Calculations on Cu2ZnI4 [P-42m] with PET-OMat-S+D3(BJ) (machine-learned potential) yield an elastic stiffness coefficient c<sub>44</sub> of 20.32 GPa, a Poisson's ratio ν<sub>H</sub> in the Hill approximation of 0.310, a longitudinal sound velocity v<sub>l</sub> (polycrystalline) of 2.922 km/s, a S-wave velocity of the polycrystalline material of 1.533 km/s and a θ<sub>D</sub> from elastic constants of 164.8 K.
Calculations on MgCd<sub>4</sub>S<sub>2</sub>Te<sub>3</sub> [#160] with EV93 yield a calculated bandgap energy of 0.74 eV.
With r2SCAN meta-GGA, we obtain for MgHg<sub>4</sub>Te<sub>5</sub> [#160] (remark: without LO-TO splitting) a highest-frequency Γ mode without LO–TO splitting of 253 cm^-1.
In experiments on Rb (Im-3m), the volume is 88.56 Å³/atom (90 K, diffraction). With BEEF-vdW, we obtain for elemental rubidium [#70] an average volume per atom of 98.4 A^3/atom.